First-principles data

When Ir3Co2 in I4/mmm is calculated with hybrid DFT (HSE06) (remark: doubtful), the cell volume per atom is 13.6 A^3/atom.
When Pd5Al in P4/mmm is calculated with EAM (force field) (remark: doubtful: it relaxed to a cell whose proportions differ from the given one's by over 8%), the cell volume per atom is 15.0 A^3/atom.
When MoGeSi in #15 is calculated with DFT (PBEsol), the cell volume per atom is 14.1 A^3/atom.
When intermetallic SrMgNiGa in #160 is calculated with r2SCAN+SOC, the cell volume per atom is 23.2 A^3/atom.
In experiments on SnO2 (P42/mnm), the volume is 11.91 Å³/atom (diffraction). We ran r2SCAN+SOC on SnO2 (tin oxide) in #12 and found that its cell volume per atom is 14.0 A^3/atom.
We ran DFT (PBEsol) on intermetallic Nb3WAl2 in #123 and found that its cell volume per atom is 16.4 A^3/atom.
We ran r2SCAN+rVV10 on CsCdTlCl6 in P312 (+1.5% biaxial strain in the (0001) plane) and found that its cell volume per atom is 34.0 A^3/atom.
When Sr3InO in Pm-3m is calculated with DFT (r2SCAN), the cell volume per atom is 28.2 A^3/atom.
We ran DFT (PBEsol) on ordered W0.5Mo0.5 in #131 and found that its cell volume per atom is 15.8 A^3/atom.
We ran SevenNet-l3i5 (machine-learned potential) on ordered Mg0.8Zn0.2Se in #87 and found that its cell volume per atom is 20.6 A^3/atom.
When MgBeAsH in P3m1 is calculated with DFT (PBEsol), the cell volume per atom is 12.7 A^3/atom.
We ran DFT (PBEsol) on intermetallic Cs2K2ZnBi2 in #166 and found that its cell volume per atom is 47.7 A^3/atom.